Simulation summary

We ran r²SCAN on α-BaZn2As2 in Pnma, #62 and found that its V/N is 23.3 Å³/atom. In experiments on it, the volume is 23.19 Å³/atom (diffraction).
We ran r2SCAN+rVV10, corrected for spin-orbit coupling on marcasite-type osmium diantimonide and found that its formation energy from the elements is -0.05 eV/atom. Experimentally, it has a formation enthalpy of -22.2 kJ/mol (powder, high-temperature direct synthesis calorimetry).
We ran r²SCAN on β-NiGa and found that its cell parameter a is 2.883 Å. Measurements on it find a = 2.892 Å (diffraction).
We ran r2SCANh on monoclinic zinc tungstate and found that its Debye temperature TD is 403 K.
We ran BLYP on alpha-beryllium oxide and found that its formation energy from the elements is -2.96 eV/atom. When it is measured, the formation enthalpy is -611 kJ/mol (from combustion enthalpy of the element).
When monazite-type lanthanum vanadate (on the r2SCAN structure) is calculated with HISS, the calculated Eg is 5.87 eV. Measurements on it find a band gap of 3.5 eV (monoclinic monazite, powder).
When 2H-WSe2 in P63/mmc (on the r2SCAN+rVV10 structure) is calculated with G0W0 from PBE, the calculated minimum direct energy gap is 1.87 eV. Experiment gives it a smallest direct gap of 1.62 eV (spectroscopic ellipsometry).
We ran vdW-DF3-opt2 on AlOCl (aluminum oxychloride) in Pmmn, #59 and found that its V/N is 14.8 Å³/atom. Experiment gives AlOCl (Pmmn) a volume of 16.71 Å³/atom (diffraction).
We ran PBE0 on Nb5Ge3 in I4/mcm and found that its cell parameter a is 10.146 Å and its lattice parameter c is 5.120 Å. When it is measured, a = 10.146, c = 5.136 Å (W5Si3 type).
We ran PBE0 on orthorhombic silicon disulfide in Ibam, #72 and found that its V/N is 31.9 Å³/atom. As measured, it has a volume of 24.96 Å³/atom (diffraction).
We ran LAK on chalcopyrite copper gallium sulfide and found that its formation energy from the elements is -0.78 eV/atom.
When gamma-titanium aluminide is calculated with revPBE, the net spin moment is 0.00 Bohr magnetons per atom.